Calculated properties

Bi2NbTa (Pmm2), +2% isotropic strain within the (010) plane / r2SCAN (remark: without LO-TO splitting) / top zone-centre optical mode 200 1/cm
Zr2S3Te (P3m1), cell parameters taken from Sn2S3Te / r2SCAN+rVV10 (remark: without LO-TO splitting) / top zone-centre optical mode 327 1/cm
ZnCaOS (P6_3mc) / PBEsol (remark: without LO-TO splitting) / top zone-centre optical mode 605 1/cm
AgCuHgGeS4 (I-4) / r2SCAN (remark: without LO-TO splitting) / top zone-centre optical mode 365 1/cm
Nb4PdAg (Cmmm), on the lattice of Zr4PdAg / MACE-MPA-0 (machine-learned potential) (remark: without LO-TO splitting) / top zone-centre optical mode 103 1/cm
InGa6P4Sb3 (Cm), on the lattice of InGa6As4Sb3 / PBEsol (remark: without LO-TO splitting) / top zone-centre optical mode 321 1/cm
SnCo2Si2 (P-3m1) / PET-OMAD-S (machine-learned potential) (remark: without LO-TO splitting) / top zone-centre optical mode 432 1/cm
Au3GeS4 (I-42m) / HSE06 (remark: without LO-TO splitting) / top zone-centre optical mode 350 1/cm
Mg3Be3S5Te (P3m1) / MACE-MPA-0 (machine-learned potential) (remark: without LO-TO splitting) / top zone-centre optical mode 562 1/cm
Al3TaW2 (Cmmm) / r2SCAN (remark: without LO-TO splitting) / top zone-centre optical mode 349 1/cm
CdMgSe2 (P-4m2), -1.5% isotropic strain within the (100) plane / PBEsol (remark: without LO-TO splitting) / top zone-centre optical mode 309 1/cm
chalcopyrite SnZnN2, +0.5% isotropic strain within the (001) plane / PET-MAD-S 1.6 (machine-learned potential) (remark: without LO-TO splitting) / top zone-centre optical mode 651 1/cm
ZrGeO4 (I4_1/a) / HSE06 (remark: without LO-TO splitting) / top zone-centre optical mode 807 1/cm [measured: highest zone-centre phonon 802 cm⁻¹ (powder, Raman spectroscopy)]
Ge-III, applied [110]–[001] shear of +1.12% / PBEsol (remark: without LO-TO splitting) / top zone-centre optical mode 283 1/cm [measured: unstrained Ge (diamond, Fd-3m): highest zone-centre phonon 300.6 cm⁻¹ (Raman)]
TiSi3C4 (Amm2) / PET-OMAD-S (machine-learned potential) (remark: without LO-TO splitting) / top zone-centre optical mode 802 1/cm
δ′-Ti2N (I4_1/amd), (001) plane strained biaxially by +2%, remaining dimensions unchanged / PET-OMat-S (machine-learned potential) (remark: without LO-TO splitting) / top zone-centre optical mode 599 1/cm